Q: What does r2SCAN meta-GGA give for monoclinic LiLaO2 [P2_1/c]?
A: The bulk modulus is 108 GPa.

Q: What does r2SCAN meta-GGA give for tetragonal Ta4CoBe [P4/mcc]?
A: The bulk modulus is 212 GPa.

Task: estimate the r2SCAN meta-GGA result for orthorhombic In12V3TcO28 [Imm2].
Answer: bulk modulus 167 GPa

Q: What does r2SCAN meta-GGA give for La2Cu2Ag [Cmmm]?
A: The bulk modulus is 58 GPa.

Q: What does DFT (PBEsol) give for Bi2Os2O7 [Fd-3m]?
A: The bulk modulus is 198 GPa.

Q: What does r²SCAN+rVV10 give for tetragonal ordered YTe0.8Se0.2 [I4/m]?
A: The bulk modulus is 68 GPa.

Q: What does r2SCAN meta-GGA give for rhombohedral Na2CaSi4 [R-3m]?
A: The bulk modulus is 30 GPa.

Q: What does r2SCAN meta-GGA give for pyrochlore Sm2Zr2O7?
A: The bulk modulus is 178 GPa.
Measurements on it find a bulk modulus of 173 GPa (ultrasonic pulse-echo).

Q: What does r²SCAN+rVV10 give for monoclinic Ga2TeS2 [Cc]?
A: The bulk modulus is 38 GPa.

Q: What does r2SCAN meta-GGA give for monoclinic Cd2Sn2Sb3As [C2]?
A: The bulk modulus is 45 GPa.

Q: What does r²SCAN+rVV10 give for orthorhombic CdGaON [Pna2_1]?
A: The bulk modulus is 149 GPa.

Task: estimate the r2SCAN meta-GGA result for tetragonal FeNi31 [I4/mmm].
Answer: bulk modulus 219 GPa

Task: estimate the r2SCAN meta-GGA result for Nb3Al2C [P4132].
Answer: bulk modulus 199 GPa

Task: estimate the r2SCAN meta-GGA result for orthorhombic HfZrCuSi4 [Cmcm].
Answer: bulk modulus 137 GPa

Task: estimate the r²SCAN+rVV10 result for rhombohedral KTaCl6 [R-3].
Answer: bulk modulus 16 GPa

Q: What does r2SCAN meta-GGA give for langasite-type La3Ga5HfO14?
A: The bulk modulus is 136 GPa.

Task: estimate the r2SCAN meta-GGA result for triclinic Bi3Cu4InW8O32 [P-1].
Answer: bulk modulus 93 GPa

Q: What does r2SCAN meta-GGA give for rhombohedral Sr3EuRhO6 [R-3c]?
A: The bulk modulus is 115 GPa.

Q: What does r²SCAN+rVV10 give for Li2In2SiS6 [Cc]?
A: The bulk modulus is 33 GPa.

Task: estimate the r2SCAN meta-GGA result for hexagonal LaIr2Ga3 [P6/mmm].
Answer: bulk modulus 141 GPa

Task: estimate the r²SCAN+rVV10 result for Ho6FeBi2 [P-62m].
Answer: bulk modulus 62 GPa

Task: estimate the r2SCAN meta-GGA result for hexagonal LaPtSn [P-62m].
Answer: bulk modulus 101 GPa

Q: What does r2SCAN meta-GGA give for cubic TiSiO4 [F-43m]?
A: The bulk modulus is 121 GPa.

Task: estimate the r²SCAN+rVV10 result for Mo3S3I [R-3].
Answer: bulk modulus 58 GPa